Crystal	Symmetry	Case	Functional	Remark	Result	experiment
C2SiTi	P3m1	-	DFT (PBEsol)	doubtful	electron band mass 0.26 m₀	-
BeHgS2	P-4m2	-	DFT (PBE)	-	computed bandgap energy 1.06 eV	-
MgCN2	R-3m	+1.2% biaxial strain in the (0001) plane	DFT (PBEsol)	-	V/N 11.1 Å3/atom	-
rock-salt HfC	Fm-3m	at 16 GPa	DFT (PBEsol)	-	V/N 11.5 Å3/atom	-
NaS2Y	R-3m	-	GW (G0W0 from PBE)	-	computed bandgap energy 3.66 eV	NaS2Y (R-3m): band gap 4.01 eV (doped, band edge in photoluminescence excitation)
Lu	P63/mmc	uniaxial [0001] strain of +2%	DFT (PBE)	-	near-Fermi-level density of states (DOS, window half-width ≈ 0.2 eV) 1.786 states/eV per atom; average Fermi velocity 2.879 10⁵ m/s; strain energy per atom 3.211 meV per atom; σ (uniaxial, tension positive) 1.578 GPa	-
ordered Mg0.5Zn0.5O	R3m	under biaxial strain of +1.5% in the (0001) plane	DFT (PBEsol)	-	stiffness matrix element C33 201.3 GPa; stiffness matrix element C44 39.29 GPa; strain energy per atom 3.447 meV per atom; average of the two in-plane principal stresses (tension taken as positive) 3.685 GPa; Poisson's ratio from the Hill-averaged bulk and shear moduli 0.340; longitudinal sound velocity vl (polycrystalline) 6.552 km/s	-
Ga3AlSb4	P-4m2	-	PET-OMAD-S (machine-learned potential)	-	VRH shear modulus G 26.92 GPa; modulus of elasticity (Hill average) 68.09 GPa; stiffness matrix element C11 89.26 GPa; stiffness matrix element C12 18.96 GPa; stiffness matrix element C13 36.33 GPa; stiffness matrix element C33 72.22 GPa	-
AlB2-type B2Ta	P6/mmm	-	PBE+rVV10L	-	V/N 9.2 Å3/atom	volume 8.81 Å³/atom (diffraction)
Au	Fm-3m	at 12 GPa	vdW-DF-cx	-	near-Fermi-level density of states (DOS, window half-width ≈ 0.2 eV) 0.265 states/eV per atom; average Fermi velocity 14.14 10⁵ m/s	-
BeO4S	I-4	under biaxial strain of +2.4% in the (001) plane	PET-MAD-S 1.6 (machine-learned potential)	-	V/N 12.1 Å3/atom	unstrained BeO4S (I-4): volume 11.59 Å³/atom (diffraction)
Li3Sb	Fm-3m	-2.25% uniaxial deformation along [111], cell otherwise fixed	r2SCAN meta-GGA	doubtful	minimum first-shell distance around Sb 2.776 angstrom	-
chalcopyrite InLiTe2	-	-	DFT (PBEsol)	-	VRH shear modulus G 10.33 GPa; modulus of elasticity (Hill average) 27.37 GPa; stiffness matrix element C11 33.36 GPa; stiffness matrix element C12 19.94 GPa; stiffness matrix element C13 22.85 GPa	-
KO2Y	R-3m	same cell size and shape as KLaO2	PET-OMAD-S (machine-learned potential)	-	stiffness matrix element C44 18.88 GPa; Poisson's ratio from the Hill-averaged bulk and shear moduli 0.191; longitudinal sound velocity vl (polycrystalline) 5.004 km/s; speed of sound (shear waves, polycrystal) 3.092 km/s; Debye temperature derived from elastic moduli 387.6 K	-
γ-H2V	Fm-3m	under biaxial strain of -1% in the (001) plane	DFT (PBEsol)	-	bulk resistivity at room temperature 11.7 μΩ·cm	-
A15 IrNb3	-	same cell size and shape as Nb3Au	r2SCAN meta-GGA	-	near-Fermi-level density of states (DOS, window half-width ≈ 0.2 eV) 0.561 states/eV per atom	-